{"formula": "K₃TbP₂O₈", "sg": "P2₁/m", "xc": "DFT-r2SCAN", "remark": "without LO-TO splitting", "maximum zone-center phonon frequency (no LO-TO splitting) [cm⁻¹]": 1108}
{"formula": "Sr2LuRuO6", "sg": "P21/c", "xc": "DFT-r2SCAN", "remark": "without LO-TO splitting", "maximum zone-center phonon frequency (no LO-TO splitting) [cm⁻¹]": 765}
{"formula": "RuCaBa₃O₆", "sg": "R-3c", "xc": "DFT-r2SCAN", "remark": "has imaginary modes; without LO-TO splitting", "maximum zone-center phonon frequency (no LO-TO splitting) [cm⁻¹]": 577}
{"formula": "AgBi2F8", "sg": "C2/m", "xc": "DFT-r2SCAN", "remark": "without LO-TO splitting", "maximum zone-center phonon frequency (no LO-TO splitting) [cm⁻¹]": 417}
{"formula": "CdMgS₂", "sg": "R-3m", "xc": "DFT-r2SCAN", "remark": "without LO-TO splitting", "maximum zone-center phonon frequency (no LO-TO splitting) [cm⁻¹]": 291}
{"formula": "ZrAlSbO₆", "sg": "P4₂nm", "xc": "DFT-r2SCAN", "remark": "without LO-TO splitting", "maximum zone-center phonon frequency (no LO-TO splitting) [cm⁻¹]": 815}
{"formula": "Mo₂N", "sg": "P6₃/mmc", "xc": "DFT-r2SCAN", "remark": "without LO-TO splitting", "maximum zone-center phonon frequency (no LO-TO splitting) [cm⁻¹]": 564}
{"formula": "Hg₂Cu₂SF₆", "sg": "Fd-3m", "xc": "PBEsol+U", "remark": "has imaginary modes; without LO-TO splitting", "maximum zone-center phonon frequency (no LO-TO splitting) [cm⁻¹]": 463}
{"formula": "NbFeTe₃", "sg": "P2₁/m", "xc": "PBEsol+U", "remark": "without LO-TO splitting", "maximum zone-center phonon frequency (no LO-TO splitting) [cm⁻¹]": 262}
{"formula": "Mn₂Ba₃O₆", "sg": "I4/mmm", "xc": "r2SCAN+U", "remark": "without LO-TO splitting", "maximum zone-center phonon frequency (no LO-TO splitting) [cm⁻¹]": 518}
{"formula": "CoCu₃F₈", "sg": "P1", "xc": "r2SCAN+U", "remark": "without LO-TO splitting", "maximum zone-center phonon frequency (no LO-TO splitting) [cm⁻¹]": 601}
{"formula": "GaMg₂AgTe₄", "sg": "I-42m", "xc": "r2SCAN+rVV10", "remark": "without LO-TO splitting", "maximum zone-center phonon frequency (no LO-TO splitting) [cm⁻¹]": 264}
{"formula": "Ti₈CaSr₇O₂₄", "sg": "Pm-3m", "xc": "DFT-r2SCAN", "remark": "has imaginary modes; without LO-TO splitting", "maximum zone-center phonon frequency (no LO-TO splitting) [cm⁻¹]": 849}
{"formula": "AlAu₂", "sg": "Pnma", "xc": "DFT-r2SCAN", "remark": "without LO-TO splitting", "maximum zone-center phonon frequency (no LO-TO splitting) [cm⁻¹]": 306}
{"formula": "ScAuSrS₃", "sg": "P2₁/m", "xc": "DFT-r2SCAN", "remark": "without LO-TO splitting", "maximum zone-center phonon frequency (no LO-TO splitting) [cm⁻¹]": 313}
{"formula": "FeCoGe₂O₆", "sg": "C2/c", "xc": "r2SCAN+U", "remark": "without LO-TO splitting", "maximum zone-center phonon frequency (no LO-TO splitting) [cm⁻¹]": 819}
{"formula": "Rb2NaPaTe4", "sg": "P2/m", "xc": "r2SCAN+rVV10", "remark": "without LO-TO splitting", "maximum zone-center phonon frequency (no LO-TO splitting) [cm⁻¹]": 173}
{"formula": "KMnF3", "sg": "Pnma", "xc": "r2SCAN+U", "remark": "without LO-TO splitting", "maximum zone-center phonon frequency (no LO-TO splitting) [cm⁻¹]": 500}
{"formula": "Ca₂GeO₄", "sg": "P2₁/c", "xc": "DFT-r2SCAN", "remark": "without LO-TO splitting", "maximum zone-center phonon frequency (no LO-TO splitting) [cm⁻¹]": 822}
{"formula": "UTm₆O₁₂", "sg": "R-3", "xc": "DFT-r2SCAN", "remark": "without LO-TO splitting", "maximum zone-center phonon frequency (no LO-TO splitting) [cm⁻¹]": 741}
{"formula": "Sr6InRu2O12", "sg": "C2/m", "xc": "DFT-r2SCAN", "remark": "has imaginary modes; without LO-TO splitting", "maximum zone-center phonon frequency (no LO-TO splitting) [cm⁻¹]": 792}
{"formula": "In₃AgSb₂Te₂", "sg": "P-4m2", "xc": "r2SCAN+rVV10", "remark": "without LO-TO splitting", "maximum zone-center phonon frequency (no LO-TO splitting) [cm⁻¹]": 184}
{"formula": "SnAu₂F₈", "sg": "P-1", "xc": "r2SCAN+rVV10", "remark": "without LO-TO splitting", "maximum zone-center phonon frequency (no LO-TO splitting) [cm⁻¹]": 650}
{"formula": "InCaBr₃", "sg": "Cmcm", "xc": "r2SCAN+rVV10", "remark": "without LO-TO splitting", "maximum zone-center phonon frequency (no LO-TO splitting) [cm⁻¹]": 217}
{"formula": "CuAlSeS", "sg": "Cc", "xc": "DFT-r2SCAN", "remark": "without LO-TO splitting", "maximum zone-center phonon frequency (no LO-TO splitting) [cm⁻¹]": 430}
{"formula": "Ir₃Si₂", "sg": "P-3m1", "xc": "DFT-r2SCAN", "remark": "without LO-TO splitting", "maximum zone-center phonon frequency (no LO-TO splitting) [cm⁻¹]": 389}
{"formula": "demicheleite-(I) (BiSI)", "sg": "Pnma", "xc": "r2SCAN+rVV10", "remark": "without LO-TO splitting", "maximum zone-center phonon frequency (no LO-TO splitting) [cm⁻¹]": 294, "expt.": "BiSI (Pnma): highest zone-centre phonon 284 cm⁻¹ (film, Raman)"}
{"formula": "Sr₂P₆O₁₇", "sg": "P2₁", "xc": "DFT-r2SCAN", "remark": "without LO-TO splitting", "maximum zone-center phonon frequency (no LO-TO splitting) [cm⁻¹]": 1340}
{"formula": "Li2ZnI4", "sg": "Pnma", "xc": "r2SCAN+rVV10", "remark": "without LO-TO splitting", "maximum zone-center phonon frequency (no LO-TO splitting) [cm⁻¹]": 274}
{"formula": "InVP₂O₈", "sg": "C2/m", "xc": "r2SCAN+U", "remark": "without LO-TO splitting", "maximum zone-center phonon frequency (no LO-TO splitting) [cm⁻¹]": 1153}
{"formula": "spinel CdDy₂S₄", "xc": "r2SCAN+rVV10", "remark": "without LO-TO splitting", "maximum zone-center phonon frequency (no LO-TO splitting) [cm⁻¹]": 344}
{"formula": "Sr3Hf2VO9", "sg": "C2/m", "xc": "r2SCAN+U", "remark": "has imaginary modes; without LO-TO splitting", "maximum zone-center phonon frequency (no LO-TO splitting) [cm⁻¹]": 860}